## NaCl-type scandium arsenide
PBE results
volume: 20.6 Å³ per atom
experiment: volume 20.39 Å³/atom (diffraction)

## rhombohedral lanthanum aluminum oxide (R-3c, rhombohedral)
SCAN results
volume: 10.8 Å³ per atom
experiment: volume 11.05 Å³/atom (diffraction)

## Ni3 S2 Sc2 (R-3m, rhombohedral)
r2SCAN results
volume: 15.0 Å³ per atom

## thallium indium disulfide-II
PET-OMat-S (machine-learned potential) results
volume: 24.9 Å³ per atom
experiment: volume 23.39 Å³/atom (diffraction)

## full-Heusler HfNi2Sn (Fm-3m)
MS2 results
volume: 14.8 Å³ per atom
experiment: volume 15.19 Å³/atom (diffraction)

## MoPt (Pmma)
PET-OMAD-S (machine-learned potential) results
volume: 14.9 Å³ per atom

## antiperovskite Sc3InC
PBEsol results
volume: 18.3 Å³ per atom

## GaAlAs2 (P3m1), at 2 GPa
PET-OMat-S+D3(BJ) (machine-learned potential) results
volume: 22.2 Å³ per atom

## 8H-SiC (P63mc), started as P63mc (form 2)
r2SCAN results
volume: 10.4 Å³ per atom
experiment: volume 10.34 Å³/atom (8-layer polytype, diffraction)

## fcc zirconium
PET-OMAD-S (machine-learned potential) results
volume: 22.2 Å³ per atom
experiment: Zr (Im-3m): volume 23.72 Å³/atom (diffraction)

## L10 PdZn
r2SCAN results
volume: 13.9 Å³ per atom
experiment: volume 14.06 Å³/atom (diffraction)

## ordered MoSb0.5P0.5 (P-6m2, hexagonal)
PBE results
volume: 17.0 Å³ per atom

## ZnTe (F-43m), at 2 GPa
PET-MAD-S 1.6 (machine-learned potential) results
volume: 27.4 Å³ per atom
experiment: ZnTe (F-43m) at ambient pressure: volume 28.08 Å³/atom (diffraction)

## Ge2 Ni1 Ru1 (P4/mmm, tetragonal)
r2SCAN results
volume: 13.1 Å³ per atom

## Na2O (Fm-3m), at 15 GPa
PBE+D3(BJ) results
volume: 11.4 Å³ per atom
experiment: Na2O (Fm-3m) at ambient pressure: volume 14.25 Å³/atom (diffraction)

## rock-salt SnTe (Fm-3m)
r2SCAN results
volume: 32.2 Å³ per atom
experiment: volume 31.11 Å³/atom (diffraction)